Simulation summary

| Crystal | Space group | System | experiment | Method | Remark | Result |
|---|---|---|---|---|---|---|
| MnCoGa | P-3m1 | double counting: fixed, bands: pbesol, kelvin: 600 | - | PBEsol+DMFT at 600 K with a fixed double counting, paramagnetic | - | gap in the paramagnetic DMFT spectral function 0.0 eV; largest persistent on-site moment along one axis in the paramagnetic DMFT solution 3.40 μB; largest equal-time local moment along one axis in DMFT 3.59 μB |
| thiospinel CuTi2S4 | - | - | volume 17.89 Å³/atom (293 K, diffraction) | r2SCAN+rVV10 | - | atomic volume 17.6 Å3/atom |
| Ba2H3I | P-3m1 | - | - | diffusion Monte Carlo on cohesion (with LDA's fixed nodes) | - | DMC cohesive energy 3.13 eV/atom |
| Ba2MnB6O12 | R-3 | - | - | r2SCAN+U | - | enthalpy of formation -2.85 eV/atom |
| NaCuSe2 | Pnnm | (010)-oriented surface | - | DFT (r2SCAN) | - | ionization potential 5.75 eV |
| chalcopyrite cadmium silicon phosphide | - | - | band gap 2.2 eV (chalcopyrite, 0 K) | DFT (r2SCAN) | - | theoretical electronic band gap 1.61 eV |
| Fe3Co4Si | I4/mmm | - | - | PBEsol+DMFT at 600 K with a fixed double counting, paramagnetic | - | gap in the paramagnetic DMFT spectral function 0.0 eV; largest equal-time local moment along one axis in DMFT 2.72 μB; largest persistent on-site moment along one axis in the paramagnetic DMFT solution 2.50 μB |
| Zr2Nb | P4/nmm | - | - | DFT (r2SCAN) | - | enthalpy of formation 0.07 eV/atom |
| Zr3S4 | Cmmm | (111)-oriented surface | - | DFT (r2SCAN) | - | specific surface energy 0.78 J/m2 |
| Co21In2B6 | Fm-3m | - | - | r2SCAN+DMFT at 600 K with a fixed double counting | - | magnetic-ion contribution to the states at the poorer edge of the DMFT gap (0 if there is no gap or a wide band sets it) 0.00 %; DMFT lasting moment m averaged over the Co sites 0.35 μB |
| Cu3Ni(OH)6Cl2 | R-3m | - | - | r2SCAN+U+rVV10 | - | bipolar splitting energy 0.00 eV |
| Ti2Si | I4/mcm | (211)-oriented surface | - | DFT (r2SCAN) | - | work function φ 4.21 eV |
| V3O5 | P2/c | - | ordered moment 1.05 μB (for V, 1.5 K, neutron powder diffraction) | hybrid DFT (HSE06) | - | maximum on-site magnetic moment 1.53 μB; μ_0M_s 0.43 T; lowest energy among non-FM spin configurations, referenced to FM -3 meV per magnetic atom |
| half-Heusler LiMgP | F-43m | (100) surface | - | DFT (r2SCAN) | - | specific surface energy 0.09 J/m2 |
| HfV2O7 (hafnium pyrovanadate) | Pa-3 | - | - | r2SCAN+U | - | enthalpy of formation -2.82 eV/atom |
| RbFeF4 (rubidium tetrafluoroferrate(III)) | Pmmn | - | RbFeF4 (Pbcm): volume 15.10 Å³/atom (diffraction) | r2SCAN+U | - | atomic volume 15.3 Å3/atom |
| hexagonal yttrium manganite | P6_3cm | - | - | DFT (r2SCAN) | - | enthalpy of formation -3.04 eV/atom |
| ordered ZnSe0.8S0.2 | R3m | - | - | derived from G0W0@HSE06 | - | one-shot GW bandgap correction ΔE_g on top of HSE06 0.54 eV |
| Mn3Fe2Ge3 | P6_3/mcm | - | - | r2SCAN with spin-orbit coupling in second variation | - | orbital contribution μ_L to the moment of the most magnetic atom in r²SCAN 0.014 μB |
| rock-salt titanium nitride | - | - | volume 9.49 Å³/atom (diffraction) | DFT (r2SCAN) | - | atomic volume 9.5 Å3/atom |
| Li2SrSiO4 | P3121 | - | - | hybrid DFT (HSE06) | - | theoretical minimum direct band gap 6.68 eV |
| CaMnFeGe2 | P4/nmm | - | - | DFT (r2SCAN) | - | maximum on-site magnetic moment 3.65 μB; μ_0M_s 0.00 T; absolute value of the spin polarization at E_F 0.00 %; lowest energy among non-FM spin configurations, referenced to FM -109 meV per magnetic atom |
| Ba3VO5 | I4/mcm | - | - | r2SCAN+U | the magnetic order is undecided | maximum on-site magnetic moment 0.71 μB; μ_0M_s 0.00 T; lowest energy among non-FM spin configurations, referenced to FM 0.0 meV per magnetic atom |
| V5Si3B | P6_3/mcm | - | - | the RPA on formation and cohesion (on r2SCAN's orbitals) | - | E_f (RPA) -0.61 eV/atom |
| TiV3O9 | Cc | - | - | hybrid DFT (HSE06) | - | theoretical minimum direct band gap 1.83 eV; calculated density 2.83 g/cm^3; energy relative to competing phases 39 meV/atom |
| ZnGaAsS | Pmn21 | - | - | r2SCAN+rVV10 | - | calculated density 4.80 g/cm^3; energy relative to competing phases 38 meV/atom; cohesive energy of the solid 3.38 eV/atom |
| PbI2Cl2 | C2/c | - | - | hybrid DFT (HSE06) | - | theoretical minimum direct band gap 2.00 eV; theoretical band gap with SOC 1.79 eV |
| Mg5Pd | P-62m | - | - | DFT (r2SCAN) | - | atomic volume 19.4 Å3/atom |
| SrBi2O6 | P-31m | - | - | DFT (r2SCAN) | - | net magnetization 0.00 μ_B/atom |
| Cu3BS4 | I-42m | - | - | DFT (r2SCAN) | - | net magnetization 0.00 μ_B/atom |
| rock-salt PbSe | Fm-3m | - | - | rev-vdW-DF2 | - | net magnetization 0.00 μ_B/atom |
| AlVO4-type aluminum phosphate | - | - | - | hybrid DFT (HSE06) | - | theoretical minimum direct band gap 7.86 eV |